First-principles data

Within r2SCAN, Sr4Al6O12S (I-43m) is found to have a density ρ of 3.07 g cm⁻³, an E$_{hull}$ (compound itself excluded from the hull) of 9 meV atom⁻¹ and an atomization energy per atom of 6.10 eV per atom.

Within r2SCAN's bands fitted to HSE06's (with spin-orbit coupling), tetragonal SrLa$_{2}$Se$_{4}$ (I-42d, No. 122) is found to have a band gap used in the calculation (HSE06 with spin-orbit coupling) of 2.48 eV.

Within r2SCAN, for the best-conducting or the mean polarisation, tetragonal CoGa$_{3}$ (P4$_{2}$/mnm, No. 136) (remark: above a zero of ε1 at 0.30 eV that is too damped to count) is found to have a ħω_p of the lowest plasmon (most conductive polarisation or polarisation average) of 14.71 eV.

Sr5Nb4O15 (P-3m1) was studied in r2SCAN with the gap of HSE06, with independent particles, where its maximum refractive index over all polarization directions at a wavelength of 450 nm equals 2.22.

Within r2SCAN, orthorhombic Cd$_{11}$In (Amm2, No. 38) is found to have a calculated band gap of 0.00 eV.

monoclinic Y$_{2}$MoO$_{6}$ was studied in r2SCAN+U+rVV10, where its ΔE$_{f}$ equals -3.19 eV per atom.

cubic ZnS (F-43m, No. 216) (temperature: 300) was studied in Boltzmann equation in PET-MAD, on a structure that the potential relaxed and DFT didn't, where its κ$_{C}$/(κ$_{P}$ + κ$_{C}$) at room temperature (phonon BTE, ML potential) equals 1.19 %, its four-phonon scattering fraction for heat-carrying phonons at room temperature (BTE, MLIP) equals 23.4 %, its Λ at κ$_{cum}$/κ$_{L}$ = 0.5 (MLP-based phonon BTE, 300 K) equals 411.7 nm, its MLIP lattice thermal conductivity in the a direction at room temperature from the phonon BTE equals 44.33 W/mK, its κ$_{L}$ along b at room temperature (BTE, MLIP) equals 44.33 W/mK and its lattice contribution to the c-axis thermal conductivity at room temperature from Boltzmann transport theory with a machine learning potential (MLP) equals 44.33 W/mK. In experiments on ZnS (F-43m), the thermal conductivity is 26.4 W/(m K) (zincblende, 273 K, mineral) and the thermal conductivity is 27 W/(m K) (cubic, single crystal, undoped).

Within r2SCAN, with independent particles, cubic Ni$_{7}$Al (Fm-3m, No. 225) is found to have an extinction coefficient κ of the film at a wavelength of 193 nm of 2.00, a real part of the film's complex refractive index at 193 nm of 1.33 and a film thickness required to reach an optical density of 3 at 193 nm of 55 nm.

Within r2SCAN, from the Fermi surface, cubic HfNb$_{3}$C$_{4}$ (Pm-3m, No. 221) is found to have a ⟨ħω_p⟩ of 6.62 eV.

Within r2SCAN, tetragonal GaAl$_{4}$Sb$_{5}$ (I-4, No. 82) is found to have an incompressibility of 55 GPa.

Within G0W0 with the Bethe-Salpeter equation (from r2SCAN), ilmenite-type ZnTiO3 (R-3) is found to have a calculated optical bandgap at the G0W0/BSE level of 4.61 eV, an energy of the lowest-lying direct excitonic state at the G₀W₀+BSE level of 4.63 eV and a calculated exciton binding energy included in the optical gap of 0.51 eV. When ZnTiO3 (R-3) is measured, the band gap is 3.06 eV.

Within r2SCAN+rVV10, rhombohedral Sr$_{2}$GaSbO$_{6}$ (R-3, No. 148) is found to have a magnetic moment per atom of 0.00 μB per atom.

Within G0W0@r2SCAN (with r2SCAN's spin-orbit coupling added), thortveitite-type Sc$_{2}$Ge$_{2}$O$_{7}$ (C2/m, No. 12) is found to have a calculated G0W0+SOC direct band gap of 7.15 eV and a calculated difference between the direct and fundamental band gaps (G0W0+SOC) of 0.00 eV.

Within r2SCANh, MgCdGe2P4 (I-4) is found to have a calculated minimum direct band gap of 2.24 eV, a calculated SOC-corrected band gap of 2.23 eV, a density ρ of 3.81 g cm⁻³ and an E$_{hull}$ (compound itself excluded from the hull) of -1 meV atom⁻¹.

A (100) slab of tetragonal BaZn$_{2}$Sn$_{2}$ (P4/nmm, No. 129) was studied in r2SCAN, where its surface energy per unit area equals 0.65 J m-2.

Within Boltzmann equation in the hybrid HSE06, monoclinic MgZn$_{2}$Te$_{3}$ (Cc, No. 9) (temperature: 300) is found to have a HSE06-BTE ⟨κ$_{l}$⟩ at room temperature of 12.10 W/mK, a κ$_{L}$ along the lowest-κ direction at room temperature (HSE06, BTE) of 11.70 W/mK, a ratio of maximum to minimum directional lattice thermal conductivity at room temperature from the Boltzmann transport equation with HSE06 of 1.10 and a mean frequency-normalised phonon linewidth at room temperature from HSE06 Boltzmann transport of 0.99 %.

Within HSE06, on the structure from r2SCAN+U, of the electrons alone, at long wavelengths, Zn2CoV2O8 (Cmce) is found to have a real part of the refractive index of 2.093 and a n$_{max}$ − n$_{min}$ of 0.019.

chalcopyrite AgAlS$_{2}$ (I-42d, No. 122) was studied in r2SCAN, where its lattice thermal conductivity along the most conductive direction at room temperature (BTE, r2SCAN) equals 1.22 W/mK.

Within r2SCAN, a (110) slab of orthorhombic ZnAlON (Pmc2$_{1}$, No. 26) is found to have a surface energy per unit area of 1.80 J m-2.

Within r2SCAN, monoclinic Cu$_{2}$ZnSiTeS$_{3}$ (Cm, No. 8) is found to have an incompressibility of 76 GPa.

Within Boltzmann equation in the hybrid HSE06, HfAsTe (Immm) (remark: without scattering by electrons; metallic, and in good metals electrons carry most of the heat; the lattice part leaves out scattering by electrons, so may be too high) is found to have a ratio of maximum to minimum directional lattice thermal conductivity at room temperature from the Boltzmann transport equation with HSE06 of 1.44, a κ$_{L}$ along the lowest-κ direction at room temperature (HSE06, BTE) of 11.27 W/mK and a HSE06 lattice thermal conductivity κ$_{lat}$ at room temperature, averaged over x, y and z of 14.3 W/mK.

A (11-1) slab of monoclinic KCaBiCl$_{6}$ (P2$_{1}$, No. 4) was studied in r2SCAN, where its surface energy per unit area equals 0.21 J m-2.

Within Boltzmann equation in r2SCAN, pyrite-type MgO$_{2}$ is found to have a coherence fraction κ$_{C}$/(κ$_{P}$ + κ$_{C}$) at room temperature from r2SCAN BTE calculations of 2.30 %, a ratio of largest to smallest principal lattice thermal conductivity at room temperature from the phonon Boltzmann equation at the r²SCAN level of 1.00, a lowest directional κ$_{L}$ at room temperature (r2SCAN, phonon BTE) of 39.42 W/mK, an average phonon broadening relative to mode frequency at room temperature from the BTE with the r2SCAN functional of 0.77 % and a r²SCAN-calculated mean κ$_{ph}$ at room temperature of 39.42 W/mK.

stannite-type Ag$_{2}$ZnSnS$_{4}$ was studied in an optimally tuned hybrid (PBE-based, with a spin-orbit correction), where its calculated band gap indirectness (E$_{dir}$ − E$_{g}$) from the optimally tuned hybrid equals 0.00 eV.

A (10-14) slab of rhombohedral Ta$_{4}$C$_{2}$N (R-3m, No. 166) was studied in r2SCAN, where its surface energy per unit area equals 2.66 J m-2.

monoclinic Na$_{2}$Ti$_{6}$O$_{13}$ (C2/m, No. 12) was studied in derived from the Bethe-Salpeter equation (on r2SCAN's bands, from G0W0's gap), with any spin-orbit correction, where its spin-orbit-corrected transition energy of the lowest dipole-allowed exciton equals 4.01 eV.

Within r2SCAN, with independent particles, tetragonal Ca$_{2}$Pd$_{3}$Sb$_{4}$ (I4/mmm, No. 139) is found to have an extinction coefficient κ of the film at a wavelength of 365 nm of 2.01 and a real part of the film's complex refractive index at 365 nm of 2.32.

Within r2SCAN+rVV10, the (010) surface of Fe3Co7 (C2/m) is found to have a surface energy per unit area of 2.86 J m-2.

Al2GeTe (I-42d) was studied in HSE06, where its highest principal lattice thermal conductivity at room temperature from the Peierls–Boltzmann equation with the HSE06 hybrid functional equals 23.01 W/mK.

Within r2SCAN+rVV10, hexagonal NaSnN (P6$_{3}$mc, No. 186) is found to have a mean atomic volume of 17.2 Å3/atom. Experimentally, it has a volume of 17.44 Å³/atom (220 K, diffraction).

BaSc2F8 (C2/m) was studied in Boltzmann equation in r2SCAN, where its coherence fraction κ$_{C}$/(κ$_{P}$ + κ$_{C}$) at room temperature from r2SCAN BTE calculations equals 20.00 %, its ratio of largest to smallest principal lattice thermal conductivity at room temperature from the phonon Boltzmann equation at the r²SCAN level equals 1.40, its lowest directional κ$_{L}$ at room temperature (r2SCAN, phonon BTE) equals 2.68 W/mK, its average phonon broadening relative to mode frequency at room temperature from the BTE with the r2SCAN functional equals 4.10 % and its r²SCAN-calculated mean κ$_{ph}$ at room temperature equals 3.16 W/mK.

Within HSE06, on the structure from r2SCAN+U, of the electrons alone, at long wavelengths, monoclinic Sr$_{2}$FeAl$_{3}$O$_{8}$ (P2$_{1}$, No. 4) is found to have a n$_{max}$ − n$_{min}$ of 0.023 and a real part of the refractive index of 1.701.